{"compound": "trigonal ScGe₂InTe₅", "space_group": "P3m1", "system": "pressurized to 1 GPa", "method": "rev-vdW-DF2", "volume [Å³ per atom]": 28.4}
{"compound": "rhombohedral Ta₂NbW₂C₅", "space_group": "R-3m", "system": "biaxial ε_∥ = -1.5%, (0001) plane", "method": "PET-MAD-S 1.6 (machine-learned potential)", "volume [Å³ per atom]": 10.7}
{"compound": "rhombohedral Mg₂AsI", "space_group": "R3m", "system": "biaxial ε_∥ = +3%, (0001) plane", "method": "PBE+D3(BJ)", "volume [Å³ per atom]": 32.0}
{"compound": "trigonal In₂AlNAs₂", "space_group": "P3m1", "system": "pressurized to 4.5 GPa", "method": "PBE", "volume [Å³ per atom]": 21.1}
{"compound": "tetragonal ordered Hf₀.₅Zr₀.₅S₂", "space_group": "P-4m2", "method": "LDA", "volume [Å³ per atom]": 19.4}
{"compound": "rhombohedral ordered In₀.₅Ga₁.₅O₃", "space_group": "R3", "system": "biaxial ε_∥ = +2%, (0001) plane", "method": "GFN1-xTB (tight binding)", "volume [Å³ per atom]": 11.3}
{"compound": "trigonal Ga₂AlAs₃", "space_group": "P3m1", "system": "biaxial ε_∥ = -2.4%, (10-10) plane", "method": "LDA", "volume [Å³ per atom]": 21.5}
{"compound": "tetragonal Y₂CuO₄", "space_group": "I4/mmm", "system": "pressurized to 2 GPa", "method": "PBEsol", "volume [Å³ per atom]": 11.9}
{"compound": "Ag2In3", "space_group": "P-3m1", "method": "PET-OMat-S (machine-learned potential)", "volume [Å³ per atom]": 24.0}
{"compound": "rhombohedral yttrium orthoaluminate", "space_group": "R-3c", "system": "initial symmetry R-3c", "measured": "YAlO3 (P63/mmc): volume 12.34 Å³/atom (diffraction)", "method": "optB88-vdW", "volume [Å³ per atom]": 10.2}
{"compound": "CuAu-I-type GaAs₀.₅Sb₀.₅", "method": "PET-OMat-S (machine-learned potential)", "volume [Å³ per atom]": 26.9}
{"compound": "rhombohedral Ca₃Gd₂Al₉", "space_group": "R3m", "method": "PBE+U", "volume [Å³ per atom]": 22.1}
{"compound": "tetragonal CsPbBrCl₂", "space_group": "P4/mmm", "system": "+1.5% axial strain in the [001] direction", "method": "PBEsol", "volume [Å³ per atom]": 37.7}
{"compound": "monoclinic ScAu₂FeO₄", "space_group": "C2/m", "method": "PBE", "volume [Å³ per atom]": 13.5}
{"compound": "SnSi2O6", "space_group": "C2", "method": "rigid-ion Morse (force field)", "volume [Å³ per atom]": 14.8}
{"compound": "CsKGe2Cl6", "space_group": "P4/mmm", "system": "at 3 GPa", "method": "MACE-MPA-0 (machine-learned potential)", "volume [Å³ per atom]": 27.3}
{"compound": "In3Ga2AlAs6", "space_group": "P-4m2", "system": "+3.6% uniaxial strain along [100]", "method": "PET-OMAD-S+D3(BJ) (machine-learned potential)", "volume [Å³ per atom]": 25.0}
{"compound": "cubic Sr₂TiFeO₆", "space_group": "Fm-3m", "system": "-1.5% axial strain in the [110] direction", "method": "r2SCAN", "volume [Å³ per atom]": 11.3}
{"compound": "orthorhombic NbWMo₂S₈", "space_group": "Imm2", "method": "r²SCAN+D3(BJ)", "volume [Å³ per atom]": 18.2}
{"compound": "monoclinic AlP₂N₃", "space_group": "C2/m", "method": "rev-vdW-DF2", "volume [Å³ per atom]": 12.2}
{"compound": "monoclinic GeSi₂N₄", "space_group": "Pm", "system": "biaxial ε_∥ = -2.4%, (001) plane", "method": "GFN1-xTB (tight binding)", "volume [Å³ per atom]": 11.5}
{"compound": "hexagonal lanthanum oxysulfide", "system": "biaxial ε_∥ = +1.2%, (10-10) plane", "measured": "unstrained La2O2S (P-3m1): volume 19.70 Å³/atom (diffraction)", "method": "PBEsol", "volume [Å³ per atom]": 19.4}
{"compound": "rock-salt titanium monocarbide", "measured": "volume 10.13 Å³/atom (diffraction)", "method": "PET-OMAD-S (machine-learned potential)", "volume [Å³ per atom]": 9.9}
{"compound": "orthorhombic In₂Al₂P₃As", "space_group": "Amm2", "method": "PET-OMat-S (machine-learned potential)", "volume [Å³ per atom]": 24.1}